With vdW-DF-cx, we obtain for Ga6P5As (space group R3) a computed band gap of 1.2 eV. With DFT (PBE), we obtain for L21 InCo2Fe (pressure: 6 GPa) (remark: doubtful) a D(E) averaged from about 0.2 eV below to about 0.2 eV above E_F of 0.340 states/eV per atom and a spin polarization near the Fermi level of 22.60 %. With DFT (PBEsol), we obtain for ZrMgF6 (space group Fm-3m) (pressure: 10 GPa) a computed band gap of 7.1 eV. With PBE+D3(BJ), we obtain for GaAgO2 (space group P4/mmm) (remark: without LO-TO splitting) a highest optical phonon frequency at Γ of 643 cm^-1. As measured, GaAgO2 (3-layer polytype, R-3m) has a highest zone-centre phonon of 674 cm⁻¹ (powder, Raman). Calculations on In7PAs6 (space group R3) with DFT (PBEsol) yield a V/N of 28 Å^3/atom. Calculations on InY2N3 (space group P-3m1) with DFT (PBE) (remark: doubtful) yield a hole effective mass (harmonic mean over directions) of 0.567 m_0. With r2SCAN meta-GGA, we obtain for HgSbSe2 (space group R-3m) a V/N of 26 Å^3/atom. With DFT (PBEsol), we obtain for Al4PAs3 (space group Cm) (biaxially strained by -2.25% in the (001) plane) an average electron effective mass of 0.33 m_0. With HSE06@PBE, we obtain for GaInSSe (space group R3m) (biaxially strained by -1.6% in the (0001) plane) a computed smallest direct gap of 1.764 eV. Calculations on LaO (space group Fm-3m) (on the lattice of CeO) with DFT (PBEsol) yield a compression modulus of 222 GPa. With DFT (PBE), we obtain for WMoO6 (space group Fm-3m) (remark: doubtful: the gap is so narrow that the bands may be inverted) an average electron effective mass of 0.22 m_0. Calculations on Ge2BiGaTe5 (space group P3m1) with DFT (PBE) (remark: doubtful: it includes the strain energy of another functional's geometry) yield a formation energy from the elements of -0.1 eV per atom. With DFT (PBEsol), we obtain for HfSrS3 (space group P3m1) an average electron effective mass of 0.78 m_0. Calculations on TiZrO4 (space group P2_12_12) with DFT (PBE) yield a formation energy from the elements of -3.2 eV per atom. Experimentally, TiZrO4 (Pbcn) has a formation enthalpy of -2024.1 kJ/mol, or -3.4964 eV/atom (298 K). Calculations on ZrSnSr2O6 (space group Pmm2) with DFT (PBEsol) yield an average electron effective mass of 0.32 m_0. Calculations on Ni2SeTe (space group P-4m2) with DFT (PBEsol) yield a density ρ of 6.750 g/cm³, a nearest-neighbor distance averaged over all atoms of 2.308 Å, a lattice parameter a of 3.898 Å, a cell length c of 5.244 Å and an average of the 4 shortest interatomic distances from the Ni site of 2.353 Å. Calculations on TiInO3 (space group Pm-3m) with r2SCAN meta-GGA yield a formation energy from the elements of -2.3 eV per atom. With DFT (PBEsol), we obtain for NbCrCSi (space group R3m) (pressure: 4.5 GPa) a lattice parameter a of 2.944 Å, a cell length c of 19.07 Å, a density ρ of 6.439 g/cm³, a nearest-neighbor distance averaged over all atoms of 2.149 Å, a minimum distance from Cr to its nearest neighbors of 1.935 Å and a maximum distance from Cr to its first-shell neighbors of 1.935 Å. With WC, we obtain for Cd2BaPAs (space group P4mm) a computed band gap of 0.3 eV. Calculations on CdZn3S4 (space group P3m1) (-2.4% uniaxial strain along [1-100]) with DFT (PBEsol) yield an average electron effective mass of 0.16 m_0. Calculations on GaInAg2S4 (space group I-4) (uniaxially strained by -0.8% along [001]) with DFT (PBE) yield a lattice parameter a of 5.864 Å, a cell length c of 10.98 Å, a density ρ of 4.649 g/cm³, a nearest-neighbor distance averaged over all atoms of 2.404 Å, a minimum distance from Ga to its nearest neighbors of 2.317 Å and a maximum distance from Ga to its first-shell neighbors of 2.317 Å. Calculations on cuprite Cu2O with PET-OMAD-S (machine-learned potential) (remark: without LO-TO splitting) yield a highest optical phonon frequency at Γ of 652 cm^-1. When it is measured, the highest zone-centre phonon is 605 cm⁻¹ (cuprite, single crystal, infrared reflectance with Kramers-Kronig transformation). Calculations on Al2SeS (space group P-6m2) (biaxially strained by +1.6% in the (0001) plane, cell otherwise fixed) with PBEsol0 yield a computed band gap of 2.6 eV. With DFT (PBE), we obtain for Y9Sc2InN12 (space group C2/m) (+2% uniaxial strain along [001]) a V/N of 14 Å^3/atom. With DFT (PBE), we obtain for ilmenite SnCdO3 a relative total energy (C2/m phase taken as zero) of -81.12 meV atom⁻¹. With r²SCAN+rVV10, we obtain for SrCaNb2O6 (space group Imm2) (remark: doubtful: it includes the strain energy of another functional's geometry) a formation energy from the elements of -3.1 eV per atom. With MACE-MPA-0 (machine-learned potential), we obtain for RuNi (space group P4/mmm) (cell parameters taken from NiFe) a Voigt–Reuss–Hill shear modulus of 175.9 GPa, a polycrystalline Young's modulus (Hill) of 471.9 GPa, a C11 of 717.0 GPa, a C12 of 403.4 GPa, a C13 of 391.8 GPa and a C33 of 652.8 GPa. Calculations on AlGa2InO6 (space group R3) (R3 site ordering, fraction of unlike pairs = 50%) with DFT (PBE) yield a V/N of 10 Å^3/atom. Calculations on Th2CeO6 (space group Immm) with DFT (PBEsol) (remark: doubtful) yield a hole effective mass (harmonic mean over directions) of 1.221 m_0. With DFT-LDA, we obtain for TiNi (space group R-3m) a D(E) averaged from about 0.2 eV below to about 0.2 eV above E_F of 1.183 states/eV per atom, a mean Fermi speed of 2.921 10⁵ m/s and a ΔE relative to the CsCl-type structure of 254.6 meV atom⁻¹. Calculations on Bi2Sn6AuPd (space group P2) (biaxially strained by +2.4% in the (100) plane) with rev-vdW-DF2 (remark: doubtful) yield a D(E) averaged from about 0.2 eV below to about 0.2 eV above E_F of 0.381 states/eV per atom. Calculations on CaFe2Se4 (space group I41/amd) with MACE-MPA-0 (machine-learned potential) (remark: doubtful: it relaxed to a cell whose proportions differ from the given one's by over 8%) yield a Voigt–Reuss–Hill shear modulus of 13.92 GPa, a polycrystalline Young's modulus (Hill) of 38.45 GPa, a Poisson's ratio ν_H in the Hill approximation of 0.381, a polycrystalline longitudinal sound velocity of 3.808 km/s, a transverse sound velocity v_t of the polycrystalline aggregate of 1.670 km/s and a θ_D from elastic constants of 199.7 K.